Simulation summary

Co3CdN (space group Pm-3m) | BEEF-vdW | DOS within ~0.2 eV of EF 0.910 states/eV per atom | spin polarization around the Fermi energy -57.51 % | maximum local spin moment 1.154 μ_B
Cu2GaInSe4 (space group I-4, tetragonal), uniaxially strained by +2% along [110] | r2SCAN | cell volume per atom 23.3 Å³/atom
Al2Ga2As3Sb (space group Amm2) | HSE03 | electron effective mass m* 0.11 mₑ
O2SrZn (space group Pnma, orthorhombic), under 8 GPa pressure | r2SCAN+D3(BJ) | computed minimum direct band gap 2.836 eV; vs measured: O2SrZn (Pnma): band gap 3.95 eV (nanostructure, optical absorption edge)
SiGe (space group Imm2) | PBEsol | min. optical phonon freq. at Γ (imag. as negative) 98.34 cm⁻¹ | mean κ_lat (T = 300 K) 48.93 W/m-K | directionally averaged lattice thermal conductivity at 300 K without isotope scattering 55.41 W/m-K
AuNTi3 (space group P63/mmc, hexagonal) | PBEsol | resistivity ρ at 300 K 54.7 μΩ cm
LaSc2Cu (space group P4mm) | HSE06 | computed energy gap 0.00 eV
FeNb10Re (space group I4/mmm, tetragonal) | PBEsol | min. optical phonon freq. at Γ (imag. as negative) 72.75 cm⁻¹
AgO2Sr (space group P4/mmm, tetragonal) | HSE06 | min. optical phonon freq. at Γ (imag. as negative) 101.3 cm⁻¹
MoSe2 (space group Pa-3, cubic) | HSE06 | cell volume per atom 20.6 Å³/atom
NbSi2 (space group Cmcm, orthorhombic) | AM05 | cell volume per atom 14.7 Å³/atom; vs measured: NbSi2 (P6222): volume 14.60 Å³/atom (diffraction)
AgBa2Bi2Cu (space group P-6m2, hexagonal) | rev-vdW-DF2 | cell volume per atom 33.3 Å³/atom